Simulation summary

[PBE+D2] MoSeTe (P3m1), P3m1 order with 7% unlike pairs (remark: doubtful: it includes the strain energy of another functional's geometry): energy relative to the P-6m2 order = -2.280 meV/atom
[LDA] L12 TiPt₃: density of states within about 0.2 eV of the Fermi level = 0.434 states/eV per atom, mean Fermi velocity = 2.604 10⁵ m/s, shear modulus (Hill average) = 130.6 GPa, Young's modulus (Hill average) = 339.8 GPa, elastic constant C11 = 410.0 GPa, elastic constant C12 = 221.4 GPa
[PBEsol] HfGeO4 (C2/m) (remark: doubtful): lattice constant a = 11.94 Å
[PBE] ordered Hf₀.₄Zr₀.₂Ti₀.₄N (Cm), -2.4% biaxial strain parallel to (010): longest distance from N to its first shell of neighbours = 2.253 Å, strain normal to the (010) plane = 1.110 %
[rev-vdW-DF2] PbSnO₂ (P4mm), +3.6% biaxial strain parallel to (001) (remark: without LO-TO splitting): top optical phonon = 368 cm-1
[PBE] wurtzite InSb (P6₃mc), pressurized to 0.5 GPa: volume = 36.0 Å³/atom; vs lab value: InSb (F-43m) at ambient pressure: volume = 34.12 Å³/atom (diffraction)
[PBEsol] rock-salt MnO (Fm-3m) (remark: not the ground state): mean distance to the nearest neighbour = 2.171 Å, lattice constant a = 4.342 Å, mean distance from the O site to its 6 nearest neighbours = 2.171 Å; vs lab value: a = 4.43 Å (rock salt, powder, 293 K, paramagnetic)
[PBE] TaNbCN (P3m1), +1.2% biaxial strain parallel to (0001): lattice constant a = 3.306 Å, lattice constant c = 5.817 Å, density = 9.043 g/cm³, mean distance to the nearest neighbour = 2.044 Å, shortest distance from C to its first shell of neighbours = 2.039 Å, longest distance from C to its first shell of neighbours = 2.098 Å
[PET-OMat-S (machine-learned potential)] Ta₅Cr₃Al₂C₆ (P3m1), -1.5% biaxial strain parallel to (0001): energy relative to the unstrained cell = 6.976 meV/atom, mean in-plane stress, positive in tension = -5.986 GPa
[revPBE] rhombohedral BaTiO₃ (R3m), ε_[0001] = +3%, uniaxial (remark: doubtful): hole mass (harmonic mean over directions) = 1.241 m_e
[PBEsol] ordered Hf₀.₂₅Zr₀.₇₅Se₂ (P1): energy of formation = -1.26 eV/atom
[PBEsol] Y₄InN₅ (R-3m): mean electron mass = 0.31 m_e
[PBEsol] Zn₇S₄Se₃ (R3m), ordered R3m structure with 43% unlike-atom pairs: theoretical band gap = 1.44 eV
[PBE] Sc₂Ru₃Cu₃C₂ (Pmmm): density = 7.642 g/cm³, mean distance to the nearest neighbour = 2.161 Å, lattice constant a = 4.075 Å, lattice constant b = 4.094 Å, lattice constant c = 7.915 Å
[SevenNet-l3i5+D3(BJ) (machine-learned potential)] α-quartz GeO₂: energy of formation = -1.65 eV/atom; vs lab value: formation enthalpy = -552.3 kJ/mol (hexagonal, 298 K)
[revPBE] Cu₂MgHfS₄ (P-3m1) (remark: doubtful: it includes the strain energy of another functional's geometry): energy of formation = -0.71 eV/atom
[revPBE+D3(BJ)] anti-K2NiF4-type Sr₄P₂O, (001) in-plane biaxial strain of +4.5%, no out-of-plane cell relaxation: hole mass (harmonic mean over directions) = 0.510 m_e
[PBE] Mg₃SSe₂ (P3m1): hole mass (harmonic mean over directions) = 0.593 m_e, shear modulus (Hill average) = 17.34 GPa, Young's modulus (Hill average) = 46.48 GPa, elastic constant C11 = 77.01 GPa, elastic constant C12 = 36.41 GPa
[PBE] Ta₂C (P-31m), constrained to the W₂C lattice: density of states within about 0.2 eV of the Fermi level = 0.340 states/eV per atom
[PBE] CoNiCu (P3m1): density of states within about 0.2 eV of the Fermi level = 1.037 states/eV per atom, mean Fermi velocity = 3.126 10⁵ m/s, spin polarisation near the Fermi level = -67.66 %, largest spin moment on one atom = 1.692 μB
[PBEsol] ZrO₂ (P4₂/nmc), pressurized to 2.5 GPa: volume = 10.9 Å³/atom; vs lab value: ZrO2 (P42/nmc) at ambient pressure: volume = 11.16 Å³/atom (diffraction)
[PBEsol] Nb₃AlC₂ (P6₃/mmc), ε_[0001] = -0.5%, uniaxial: lattice constant a = 3.102 Å, lattice constant c = 18.96 Å, density = 6.932 g/cm³, mean distance to the nearest neighbour = 2.286 Å, shortest distance from C to its first shell of neighbours = 2.161 Å, longest distance from C to its first shell of neighbours = 2.220 Å
[PBE] Sn2CdSeTe2 (P3m1): volume = 29.7 Å³/atom
[PET-MAD-S 1.6 (machine-learned potential)] B2 RuAl (Pm-3m), +1.5% biaxial strain in the (111) plane, other dimensions held: energy relative to the unstrained cell = 8.527 meV/atom, mean in-plane stress, positive in tension = 6.628 GPa
[GW (G₀W₀@PBE)] diamond cubic Si: theoretical band gap = 1.17 eV; vs lab value: band gap = 1.12 eV (cubic, 298 K)
[r²SCAN+D3(BJ)] In₂Ga₃AlP₆ (Cm): theoretical band gap = 0.00 eV
[r2SCAN] stannite-type Cu₂HgGeS₄, ε_[110] = +1.5%, uniaxial: lattice constant a = 5.552 Å, lattice constant c = 10.38 Å, density = 5.484 g/cm³, mean distance to the nearest neighbour = 2.307 Å, shortest distance from Ge to its first shell of neighbours = 2.253 Å, longest distance from Ge to its first shell of neighbours = 2.257 Å; vs lab value: unstrained Cu2HgGeS4 (I-42m): a = 5.487, c = 10.542 Å (diffraction); unstrained Cu2HgGeS4 (stannite, I-42m): density = 5.53 g/cm³ (300 K, X-ray)
[r2SCAN] Mo₂ReS₅Se, atomically thin sheet: theoretical band gap = 0.00 eV
[PBE] ordered Ga₀.₇₅Al₀.₂₅N (Cm), (100) in-plane biaxial strain of +3%, no out-of-plane cell relaxation: mean distance to the nearest neighbour = 1.970 Å, shortest distance from Al to its first shell of neighbours = 1.936 Å, longest distance from Al to its first shell of neighbours = 1.966 Å
[MACE-MPA-0+D3(BJ) (machine-learned potential)] ordered In₀.₇₅Ga₀.₂₅P₀.₇₅As₀.₂₅ (R3m), +2% biaxial strain parallel to (0001): energy relative to the unstrained cell = 7.994 meV/atom, mean in-plane stress, positive in tension = 2.484 GPa
[LDA] orthorhombic InS (Pnnm), started as Pnnm: shear modulus (Hill average) = 22.11 GPa, Young's modulus (Hill average) = 56.82 GPa, Poisson's ratio (Hill average) = 0.285, longitudinal speed of sound in a polycrystal = 3.655 km/s, transverse speed of sound in a polycrystal = 2.004 km/s
[LDA] ordered Cd₀.₅Hg₀.₅Se (P-4m2): bulk modulus = 62 GPa